Computed values

wurtzite ZnS (space group P63mc), +3% biaxial strain in the (0001) plane by GGA-PBEsol => conduction-band effective mass 0.16 m_e; vs measured: unstrained ZnS (P63mc): electron mass 0.28 m_e (experimental value quoted from Madelung's 1992 compilation)
otavite (CdCO3) (space group R-3c) by GGA-PBEsol => conduction-band effective mass 0.58 m_e
rock-salt barium telluride, uniaxial ε_[110] = +1.5%, ε_⊥ = 0 by GGA-PBEsol (remark: doubtful) => conduction-band effective mass 0.35 m_e
ceria (CeO2) (space group #225), +1.5% biaxial strain parallel to (001) by DFT-LDA (remark: doubtful) => conduction-band effective mass 3.44 m_e
titanium orthosilicate (space group #119) by r²SCAN (remark: doubtful: the cell's symmetry or starting geometry may have kept it from a lower structure) => conduction-band effective mass 3.84 m_e
B2GaN2P (space group #119), +3.6% biaxial strain parallel to (001) by DFT-LDA => conduction-band effective mass 0.41 m_e
AsGa2InP2 (space group #156) by GGA-PBEsol => conduction-band effective mass 0.06 m_e
cristobalite-type boron arsenate (space group #82) by vdW-DF-cx => conduction-band effective mass 0.87 m_e
ferroelectric LiNbO3 (space group R3c), at 4 GPa by GGA-PBEsol (remark: doubtful) => conduction-band effective mass 1.04 m_e
ordered Sc0.75Al0.25N (space group #139) by optB88-vdW (remark: doubtful) => conduction-band effective mass 0.23 m_e
AlB2N3 (space group #119), -1.6% biaxial strain parallel to (001) by revPBE => conduction-band effective mass 0.44 m_e
ordered AlP0.5Sb0.5 (space group #115) by PBE+D3 (remark: doubtful) => conduction-band effective mass 0.21 m_e
MoSeTe (space group #160) by DFT-LDA => conduction-band effective mass 0.50 m_e
vacancy-ordered double perovskite cesium hexachlorostannate, +1% biaxial strain parallel to (001) by DFT-LDA => conduction-band effective mass 0.56 m_e
KTaO3 (space group Pm-3m), at 5 GPa by GGA-PBEsol => conduction-band effective mass 0.38 m_e; vs measured: KTaO3 (perovskite, Pm-3m) at ambient pressure: electron mass 0.8 m_e (density-of-states, Seebeck coefficient)
ordered Sc0.5In0.5N (space group #123), pressure: 3 GPa by DFT-LDA (remark: doubtful) => conduction-band effective mass 0.30 m_e
SrGaSiH (space group P3m1) by GGA-PBEsol (remark: doubtful: the gap is so narrow that the bands may be inverted) => conduction-band effective mass 0.29 m_e
cadmium germanium phosphide (space group #122), at the lattice parameters of ZnGeP2 by GGA-PBE => conduction-band effective mass 0.33 m_e
ScAl2N3 (space group I-4m2) by PW91 => conduction-band effective mass 0.47 m_e
3C-SiC (space group F-43m), -2.4% uniaxial strain along [110], other dimensions held by GGA-PBEsol => conduction-band effective mass 0.29 m_e; vs measured: unstrained SiC (zincblende, F-43m): electron mass 0.31 m_e
CdPbS2 (space group #115) by DFT-LDA => conduction-band effective mass 0.35 m_e
zinc-blende SiGe (space group F-43m), -0.5% biaxial strain in the (001) plane by GGA-PBE => conduction-band effective mass 0.27 m_e
BiLi6Sb (space group #123), superlattice with 1/1 periodicity by GGA-PBE => conduction-band effective mass 0.34 m_e
zinc-blende AlAs (space group F-43m), +0.8% biaxial strain in the (111) plane by PBE+D3 => conduction-band effective mass 0.33 m_e; vs measured: unstrained AlAs (F-43m): electron mass 0.71 m_e (density-of-states, X minimum)